HISS predicts that Au3In2P5 (space group R3m) has an average volume per atom of 22.5 Å³/atom.
r2SCAN gives In4P3As (space group P3m1) (+1.6% uniaxial strain along [0001]) an average volume per atom of 26.7 Å³/atom.
PBEsol predicts that RaSe3Sr2 (space group P-3m1) has an average volume per atom of 32.5 Å³/atom.
rSCAN predicts that PtRu (space group Pm-3m) has an average volume per atom of 14.8 Å³/atom.
MACE-MPA-0 (machine-learned potential) gives Rb2MgCl2Br2 (space group I4/mmm) an average volume per atom of 32.2 Å³/atom.
SevenNet-0 (machine-learned potential) gives Co2MgScY (space group I-4m2) an average volume per atom of 18.7 Å³/atom.
BLYP predicts that BLiSe2 (space group I-42d) (at 1.5 GPa) has an average volume per atom of 18.3 Å³/atom.
HSE06 predicts that C2LiO2 (space group C2/m) (+2% biaxial strain parallel to (010)) has an average volume per atom of 11.6 Å³/atom.
LDA gives HfPd6Zn (space group P4/mmm) an average volume per atom of 14.4 Å³/atom.
PBEsol gives B2GaInN4 (space group Amm2) an average volume per atom of 9.2 Å³/atom.
r²SCAN+rVV10 predicts that NiAs-type titanium arsenide (space group P63/mmc) (at 6 GPa) has an average volume per atom of 16.8 Å³/atom.
PET-MAD-S 1.6 (machine-learned potential) gives Hf2N6Ti3Zr (space group C2/m) (-0.8% axial strain in the [100] direction) an average volume per atom of 10.7 Å³/atom.
PBEsol gives NbVAu8 (space group Cmmm) an average volume per atom of 16.6 Å³/atom.
PET-MAD-S 1.6 (machine-learned potential) gives CuPt (space group P4/mmm) an average volume per atom of 13.5 Å³/atom.
PBEsol predicts that B2PSb (space group R3m) (at 4 GPa) has an average volume per atom of 14.2 Å³/atom.
r²SCAN+rVV10 gives Co3FeMnSc (space group R3m) an average volume per atom of 13.0 Å³/atom.
HSE06 gives B2NP (space group P3m1) (at 8 GPa) an average volume per atom of 8.4 Å³/atom.
PET-OMat-S+D3(BJ) (machine-learned potential) predicts that GaIn5Se6 (space group Cm) has an average volume per atom of 28.2 Å³/atom.
SevenNet-l3i5 (machine-learned potential) predicts that MgSe5Sn4 (space group C2/m) has an average volume per atom of 26.7 Å³/atom.
PBEsol predicts that AlV2 (space group I4/mmm) has an average volume per atom of 13.8 Å³/atom.
MACE-MPA-0 (machine-learned potential) predicts that NiPd4 (space group I4/mmm) (-2% axial strain in the [110] direction) has an average volume per atom of 14.5 Å³/atom.
Experiment gives CuAlSe2 (I-42d) a volume of 21.54 Å³/atom (diffraction). LDA predicts that CuAlSe2 (copper aluminum diselenide) (space group P3m1) has an average volume per atom of 20.9 Å³/atom.
PBEsol predicts that Al6BGaN8 (space group F-43m) has an average volume per atom of 10.0 Å³/atom.
r2SCAN gives GaNi2Pd (space group P4/mmm) (-1.6% biaxial strain parallel to (110)) an average volume per atom of 12.1 Å³/atom.